Simulation summary

We ran r²SCAN on a (001) slab of AsBrI₆Mg₂ (P1̄) and found that its γ_surf is 0.0 J/m2.
We ran r²SCAN on Al₃Ge₃INa₄O₁₂ (P4̄3n) and found that its magnetic moment is 0.0 μB per atom.
We ran r²SCAN+rVV10 on the (001) surface of LiIn3As2Se2 (P-4m2) (remark: may be polar) and found that its γ_surf is 0.9 J/m2.
We ran r²SCAN on BCoLaN (P4/nmm) and found that its volume is 13 Å^3/atom.
We ran full matrix elements in PBEsol, on HSE06's bands on Be₃CdTe₄ (P4̄m2) (carriers: holes) and found that its μh from full matrix elements is 270 cm²/(V s).
We ran r²SCAN+rVV10 on a (101̄) slab of bismuth oxide (C2/c) and found that its γ_surf is 0.4 J/m2.
As measured, In0.25Ga0.75N (alloy, P63mc) has a thermal conductivity of 2.8 W/(m K) (film, 608 nm, 295 K, time-domain thermoreflectance). When Ga₃InN₄ (P4̄3m) (temperature: 300) is calculated with Boltzmann equation in PET-MAD, on a structure that the potential relaxed and DFT didn't, the relative coherence contribution to the lattice thermal conductivity at 300 K (BTE, machine-learned potential) is 1.00 %, the fraction of the scattering of heat-carrying phonons arising from four-phonon (4ph) processes at 300 K in a Boltzmann transport calculation with a machine learning interatomic potential (MLIP) is 5.0 %, the phonon MFP at 50% of cumulative κL at 300 K from the Boltzmann transport equation with an MLIP is 231.2 nm, the a-axis lattice thermal conductivity at 300 K (BTE, machine-learned potential) is 93.00 W m-1 K-1, the lattice thermal conductivity κb at 300 K from BTE calculations with an ML potential is 93.00 W m-1 K-1 and the κL along c at 300 K (MLIP-BTE) is 93.00 W m-1 K-1.
When a (102) slab of Bi₂CaPd₂Ti (I4̄2d) is calculated with r²SCAN, the γ_surf is 1.0 J/m2.